DFT results

brownmillerite Sr2In2O5 by r2SCAN meta-GGA -> calculated smallest direct gap 1.451 eV
tetragonal MoTi3NbN5 (space group I4mm), at the lattice parameters of HfTi3NbN5 by r2SCAN meta-GGA -> mean nearest-neighbour distance 2.136 angstrom, average distance from the Mo site to its 6 nearest neighbors 2.186 angstrom
CdIn2Se4 (space group P-42m), +1% biaxial strain in the (001) plane by HSE06@PBE -> calculated band gap E_g 1.7 eV [observed: unstrained CdIn2Se4 (α, P-42m): band gap 1.61 eV (83 K, indirect, photoconductivity)]
monoclinic In2GaAlP4 (space group Cm) by WC -> calculated smallest direct gap 1.225 eV
FeCo5 (space group P2/m), +2.4% shear strain between [010] and [001] by GGA-PBEsol -> total magnetic moment per atom 1.7 μ_B/atom
AgTaO3 (space group R-3c) by GGA-PBEsol -> average electronic part of the relative permittivity 6.988, long-wavelength index of refraction (isotropic average) 2.643
trigonal Na2PO8Cl (space group P3), uniaxially strained by -3% along [0001] by RPBE (remark: doubtful: it relaxed to a cell whose proportions differ from the given one's by over 8%) -> V/N 24 A^3/atom
HfO2 (space group Pca21) by PBE0@PBE -> calculated smallest direct gap 7.184 eV [observed: HfO2 (monoclinic, P21/c): smallest direct gap 5.61 eV (powder, 300 K, diffuse reflectance)]